DFT results

We ran GGA-PBE on the titanium tantalum nitride TiTaN$_2$ in I4$_1$/amd and found that its bulk modulus is 305 GPa.
We ran PET-OMat-S (machine-learned potential) on intermetallic CoCuAl$_2$ in R3m and found that its bulk modulus is 115 GPa.
When ZrHf2NbN4 in Cmmm is calculated with PET-MAD-S 1.6 (machine-learned potential), the bulk modulus is 229 GPa.
We ran PET-OMat-S (machine-learned potential) on intermetallic Mn$_3$Co$_3$Sn$_2$ in P-4m2 and found that its bulk modulus is 118 GPa.
We ran GGA-PBEsol on rhombohedral germanium(II) telluride and found that its bulk modulus is 44 GPa. Experimentally, GeTe (R3m) has a bulk modulus of 35 GPa (synchrotron powder XRD in a diamond anvil cell).
When NiCuZn2 in Pmmm is calculated with AM05, the bulk modulus is 151 GPa.
We ran CHGNet 0.3.0 (machine-learned potential) on the cobalt mercury oxide CoHg$_5$O$_6$ in P3m1 (remark: doubtful: it relaxed to a cell whose proportions differ from the given one's by over 8%) and found that its bulk modulus is 98 GPa.
When the manganese nickel fluoride Mn$_3$NiF$_8$ in P2/m is calculated with SevenNet-l3i5 (machine-learned potential), the bulk modulus is 88 GPa.
We ran MACE-MPA-0 (machine-learned potential) on intermetallic Fe$_3$IrPt$_3$Ni in P2/m and found that its bulk modulus is 225 GPa.
We ran GGA-PBE on cubic lead(II) titanate and found that its bulk modulus is 173 GPa. In the lab, PbTiO3 (tetragonal perovskite, P4mm) shows a bulk modulus of 88 GPa (single crystal, Brillouin light scattering).
We ran PET-OMAD-S (machine-learned potential) on Cd$_3$Mg$_3$S$_4$Se$_2$ in P3m1 and found that its bulk modulus is 54 GPa.
When intermetallic Fe$_7$Co$_5$Ni$_2$ in P2/m is calculated with EAM (force field), the bulk modulus is 170 GPa.